Crystal; Space group; Method; Result; observed
Cu3(SeO3)2Cl2; P-1; r2SCAN+U; mean atomic volume 15.7 Å^3/atom; volume = 15.50 Å³/atom (diffraction)
NaSbBr2F4; P42/m; r²SCAN; basal-plane hole effective mass 2.7 m₀; -
Fe2Ni5Ir2; C2/m; r²SCAN; mean atomic volume 11.9 Å^3/atom; -
Ti4Mn3Ga; P4/mmm; r²SCAN; "reflectance (λ = 450 nm) 54 %; reflectance (λ = 550 nm) 55 %; reflectance (λ = 633 nm) 54 %; reflectance (λ = 650 nm) 54 %"; -
LuSn2; Cmcm; r²SCAN; "average Bader volume of Lu 16.6 Å3; average Bader volume of Sn 29.2 Å3"; -
CrUF6; C2/m; r2SCAN+U; "chromium 3d occupation number per atom 4.2; occupied Cr 3d band centre relative to the VBM -2.06 eV; uranium 6d occupation number per atom 1.1; occupied U 6d band centre relative to the VBM -6.97 eV; uranium 5f occupation number per atom 2.7; occupied U 5f band centre relative to the VBM -2.12 eV"; -
Ti(SO4)2; R3; r²SCAN; "minimum sulfur–oxygen bond distance d_min 1.41 Å; minimum titanium–oxygen bond distance d_min 1.91 Å"; -
LaMgZn; Pmma; r²SCAN; "electric field gradient V_zz at La 16.0 ×10²¹ V/m²; EFG asymmetry parameter η at the La site 0.01; La quadrupolar coupling constant C_Q (absolute value) 79.8 MHz; highest ν_NQR(La) 17.1 MHz; electric field gradient V_zz at Mg 1.41 ×10²¹ V/m²; EFG asymmetry parameter η at the Mg site 0.11"; -